{"compound": "MoAs₂ (molybdenum diarsenide)", "space_group": "C2/m, No. 12", "system": "+2.4% biaxial strain in the (001) plane", "method": "LDA", "DOS near EF (about ±0.2 eV) [states/eV per atom]": 0.449}
{"compound": "Zn₃Al₄Ga", "space_group": "R-3m, No. 166", "method": "r2SCAN", "DOS near EF (about ±0.2 eV) [states/eV per atom]": 0.332}
{"compound": "MnTe (manganese(II) telluride)", "space_group": "P6₃/mmc, No. 194", "experiment": "ordered moment = 4.62 μB (for Mn, at 2 K, by neutron diffraction, on a single crystal)", "method": "LDA", "DOS near EF (about ±0.2 eV) [states/eV per atom]": 0.727, "avg. Fermi velocity vF [10⁵ m/s]": 2.448, "maximum local spin moment [Bohr magnetons]": 3.426}
{"compound": "Cr₃B₄", "space_group": "Immm, No. 71", "method": "r2SCAN", "DOS near EF (about ±0.2 eV) [states/eV per atom]": 0.595}